Calculated properties

Within PBE+SOC, Sn4S5Te3 (Cm) is found to have an electronic DOS in a window of about ±0.4 eV centered on the Fermi energy of 0.249 states/eV per atom.
rhombohedral Li2TiMoO6 (R3) was studied in SCAN (remark: doubtful), where its effective mass of electrons equals 1.75 m_e.
tetragonal Ag3CuNi2Sn2 (P-4m2) (-1.6% (001) biaxial strain) was studied in BLYP (remark: doubtful: it relaxed to a cell whose proportions differ from the given one's by over 8%), where its electronic DOS in a window of about ±0.2 eV centered on the Fermi energy equals 0.541 states/eV per atom, its energy difference ΔE with respect to the unstrained lattice equals 1.211 meV atom⁻¹ and its average of the two in-plane principal stresses (tension taken as positive) equals -0.367 GPa.
Within HSE03, cubic ZnSe (zinc selenide) (Fm-3m) is found to have a calculated band-gap energy of 0.0 eV. In the lab, ZnSe (F-43m) shows a band gap of 2.58 eV (298 K).
Within DFT-PBE, trigonal WAlN2 (P3m1) is found to have an a of 2.997 Å, a lattice parameter c of 5.803 Å, a density ρ of 8.786 g/cm³, an average nearest-neighbor distance of 1.908 Å, a minimum first-shell coordination distance d_min of Al of 1.851 Å and a distance from aluminum to the furthest atom in its first coordination sphere of 1.885 Å.
Sc2Nb2AuAg (P-1) (C2/m order) was studied in optB86b-vdW, where its electronic DOS in a window of about ±0.4 eV centered on the Fermi energy equals 0.799 states/eV per atom.
famatinite Cu3SbS4 (-1.5% (100) biaxial strain) was studied in TPSS, where its electronic DOS in a window of about ±0.2 eV centered on the Fermi energy equals 0.167 states/eV per atom.
Within vdW-DF-C09, tetragonal LiCu2 (I4/mmm) is found to have a formation energy per atom of 0.1 eV atom⁻¹.
Within PBE+D3(BJ), monoclinic W2MoReSe8 (Pm) (under uniaxial strain of -1.2% in the [100] direction) is found to have a distance from molybdenum to the furthest atom in its first coordination sphere of 2.801 Å and a mean transverse strain ε_trans of 0.336 %.
rhombohedral ZrAgTeSe (R3m) (pressure: 4 GPa) was studied in DFT-PBEsol, where its average volume per atom equals 22 Å³/atom.
MgZn3S4 (P3m1) was studied in DFT-PBE, where its calculated lowest direct bandgap equals 2.216 eV. As measured, Zn0.75Mg0.25S (alloy, P63mc) has a band gap of 3.95 eV (film, 300 K, optical transmission).
Within SevenNet-l3i5 (machine-learned potential), tetragonal Bi2OTeCl2 (P-4m2) is found to have an average volume per atom of 25 Å³/atom.